Simulation summary

According to r²SCAN+U, Cr₇IrTa₈O₃₂ in P1 has a calculated band gap of 1.66 eV.
At the r2SCAN meta-GGA level, ScTiN₂ in Fd3̄m (element: H) shows an average binding energy per H atom in the voids of -0.82 eV and a volumetric strain ΔV/V0 due to filling with H of 36.2 %.
According to r2SCAN meta-GGA, Hf4H in P3m1 has a maximum on-site magnetic moment of 0.04 μB, a volume magnetization μ0M of 0.05 T and an absolute value of the spin polarization at EF of 7 %.
At the r²SCANh level, Zn₁₂Sn₁₂BiAs₆P₁₇ in P1 shows a calculated band gap of 1.31 eV.
At the r2SCAN meta-GGA level, the (01-14) surface of SrO in P-3m1 shows a r²SCAN adsorption energy E_ads of molecularly adsorbed CH₄ of -0.18 eV.
According to RPBE, the (100) facet of ScZr₃N₄ in Pm3̄m (slab: large) has an E_ads(H) from RPBE of -0.11 eV.
According to HSE06+D3, SnSe in Cmc21 has a calculated minimum direct band gap of 0.79 eV, a calculated electronic band gap Eg with SOC included of 0.54 eV, a crystallographic density Dx of 6.52 g/cc and a signed distance to the hull of all other phases (positive above) of 7 meV/atom. In the lab, SnSe (Pnma) shows a band gap of 0.9 eV (indirect) and a density of 6.18 g/cm³ (theoretical (fully dense) density). In the lab, SnSe (orthorhombic layered, Pnma) shows a smallest direct gap of 1.06 eV (single crystal, 300 K, spectroscopic ellipsometry).
At the r2SCAN meta-GGA level, an isolated Mo solute atom in C40 TaGe₂ shows an enthalpy of solution of Mo substituting for Ta of -0.16 eV, a Ta-site substitutional solution enthalpy of Mo at solute saturation of 0.27 eV, a relaxation volume of Mo on the Ta site of -2.6 Å^3 and a solute–vacancy binding energy of Mo substituting for Ta of 0.12 eV.
At the HSE06 hybrid DFT level, beta-MgSO₄ shows an average volume per atom of 11.5 A^3/atom. In the lab, it shows a volume of 11.35 Å³/atom (diffraction).
At the r²SCAN+rVV10 level, KZr₂Se₄ in Pnma shows a G of 33 GPa and a Young's modulus (Y) of 84 GPa.
According to r2SCAN meta-GGA, Pb₂Ti₃O₈ in R3̄m has a formation energy of -2.66 eV atom⁻¹.
At the r2SCAN meta-GGA level, BeRh₂S₄ in Fd3̄m shows a calculated minimum direct band gap of 0.62 eV.
According to r2SCAN meta-GGA, Y₂AgGaO₅ in P31m has a splitting between the lowest and next conduction bands at the conduction band minimum of 1.25 eV, a minimum splitting between the top two valence bands near the VBM of 0.00 eV, a hole effective mass in the lightest direction of 2.37 m_e, an energy separation between the VBM and the opposite-spin valence band edge of 0.00 eV and a splitting between the top two valence bands at the VBM of 0.00 eV.
At the r2SCAN meta-GGA level, the (010) facet of Cu₂Mo₄O₁₃ in P1̄ shows a VBM depth below vacuum of 6.75 eV.
According to r2SCAN meta-GGA, FeCoAlGe in F4̄3m has a formation energy of -0.13 eV atom⁻¹.
At the r2SCAN meta-GGA level, the (110) facet of Be₂GeCN₄ in I4̄ shows a γ_surf of 1.96 J/m2.